According to rev-vdW-DF2, PtB in I4/mmm has a V/N of 14 A^3/atom. Measurements on PtB (P63/mmc) find a volume of 9.91 Å³/atom (diffraction).

At the SCAN+rVV10 level, dehydroxylated pyrophyllite (Al2Si4O11) in P-1 shows an E_form of -3.2 eV atom⁻¹.

At the HISS level, W2NbSi6 in Fmmm shows an electronic DOS in a window of about ±0.2 eV centered on the Fermi energy of 0.215 states/eV per atom.

According to DFT-r2SCAN, Pt3Zn in I4/mmm has an E_form of -0.3 eV atom⁻¹.

At the DFT-HSE06 level, Hf2Nb5VS12 in P1 shows a V–neighbour distance averaged over the 9 closest atoms of 2.672 Å.

At the DFT-PBEsol level, ZnSeF in C2 shows a low-frequency dielectric constant of 7.

At the PBEsol+D3 level, BaPbF4 in P4/mmm shows a transverse acoustic velocity vT in polycrystalline form of 1.959 km/s and a Debye temperature (elastic) of 249.9 K.

At the DFT-r2SCAN level, CaPdAg4 in F-43m ((111) plane strained biaxially by -1%) shows a calculated bandgap of 0.0 eV.

According to DFT-HSE06, CaSnTe2 in C2/m has a lattice parameter along the a axis of 6.380 Å, a lattice parameter b of 6.370 Å, a c of 6.381 Å, a density ρ of 5.302 g/cc, an average nearest-neighbor distance ⟨dNN⟩ of 3.185 Å and a Sn–neighbour distance averaged over the 6 closest atoms of 3.188 Å.

At the SCAN+rVV10 level, TiNiSi4 in P4/mmm ((100) plane strained biaxially by -0.8%) shows a V/N of 14 A^3/atom.

At the PET-MAD-S 1.6 (machine-learned potential) level, TeO2 in Fdd2 (+2% strain applied along the [010] axis) shows a V/N of 16 A^3/atom. In the lab, unstrained TeO2 (P41212) shows a volume of 14.70 Å³/atom (diffraction).

According to PET-OMat-S (machine-learned potential), AuNi2Zn in I-4m2 has a lowest optical phonon frequency at Γ (imaginary shown as negative) of 118.3 cm⁻¹.

At the rVV10 level, Bi2S2Se in R-3m (+1.6% [1-100] uniaxial strain, lateral dimensions fixed) (remark: without LO-TO splitting) shows a highest phonon wavenumber at q = 0 (without LO–TO splitting) of 235 cm⁻¹.

At the DFT-PBEsol level, MgTi2O5 in Pmmn shows a V/N of 12 A^3/atom. Experiment gives MgTi2O5 (Cmcm) a volume of 11.37 Å³/atom (diffraction).

At the LAK level, MoTaCN in P31m shows a V/N of 12 A^3/atom.

At the DFT-PBEsol level, MgHf2Au3 in P4/mmm (at a pressure of 7.5 GPa) shows a V/N of 17 A^3/atom.

According to HSE06+D3(BJ), Sc5N4 in R-3m has a V/N of 12 A^3/atom.

At the DFT-PBEsol level, Ti3VAl2C2 in P3m1 shows a calculated bandgap of 0.0 eV.

At the optB88-vdW level, ScTiNi4 in F-43m shows a V/N of 13 A^3/atom.

At the DFT-r2SCAN level, CsK2AsO4 in I-42m (at a pressure of 5 GPa) shows a low-frequency dielectric constant of 8.

At the PET-OMat-S (machine-learned potential) level, InAlO3 in R-3 shows a lowest optical phonon frequency at Γ (imaginary shown as negative) of 139.8 cm⁻¹, a κl,avg (300 K) of 10.25 W m⁻¹ K⁻¹, a phonon thermal conductivity perpendicular to the c-axis at 300 K of 9.947 W m⁻¹ K⁻¹, a phonon thermal conductivity along the c-axis at 300 K of 10.86 W m⁻¹ K⁻¹ and an average lattice thermal conductivity of the isotopically pure crystal at 300 K of 10.26 W m⁻¹ K⁻¹.

At the rVV10 level, IrPt4 in I4/m shows an electronic DOS in a window of about ±0.4 eV centered on the Fermi energy of 1.530 states/eV per atom.

According to DFT-PBEsol, Cd5PbSe4Te2 in P3m1 (remark: without LO-TO splitting) has a highest phonon wavenumber at q = 0 (without LO–TO splitting) of 190 cm⁻¹.

According to DFT (LDA), Ga2AlPAs2 in I-4m2 has a lowest optical phonon frequency at Γ (imaginary shown as negative) of 79.77 cm⁻¹.

At the r²SCAN+rVV10+SOC level, Pb4HgS5 in I4 shows a V/N of 25 A^3/atom.

According to DFT-r2SCAN, K2NiF4-type Rb2ZnF4 has a V/N of 17 A^3/atom.

According to DFT-HSE06, Ti5Pd in Cmmm has a V/N of 16 A^3/atom.

According to r²SCAN+SOC, Sn5C4Ge in Cm has an electronic DOS in a window of about ±0.2 eV centered on the Fermi energy of 0.040 states/eV per atom.

At the r²SCAN+SOC level, Ta3Mo5 in C2 shows an E_form of -0.2 eV atom⁻¹.

At the MACE-MPA-0 (machine-learned potential) level, LiHg2GaTe4 in I-42m shows a lowest optical phonon frequency at Γ (imaginary shown as negative) of 24.36 cm⁻¹.

According to HSE06+D3(BJ), Pt3ZrS5Te3 in P3m1 (remark: doubtful: it includes the strain energy of another functional's geometry) has an E_form of -0.7 eV atom⁻¹.

According to PET-OMat-S (machine-learned potential), Ta2Al5Co in Cmmm (remark: not the ground state) has a transverse acoustic velocity vT in polycrystalline form of 3.057 km/s and a Debye temperature (elastic) of 406.7 K.